As measured, MnO2 (P42/mnm) has a band gap of 0.26 eV (powder). Within r²SCAN+U, γ-MnO2 (space group C2/m) is found to have a calculated least direct gap of 1.42 eV. Within r²SCAN+rVV10, YTeCl (space group C2/m, monoclinic) is found to have a calculated least direct gap of 2.01 eV.